| compound | symmetry | case | functional | theoretical band gap [eV] | observed |
|---|---|---|---|---|---|
| Ru₂Co₄PtGeSi₄ | #107 | - | r2SCAN meta-GGA | 0.00 | - |
| WMoS₂Se₂ | #26 | isolated sheet, 1 layer | r²SCAN+rVV10 | 1.72 | WMoS2Se2 (alloy, P63/mmc): optical gap = 1.74 eV (nanostructure, UV-Vis absorbance) |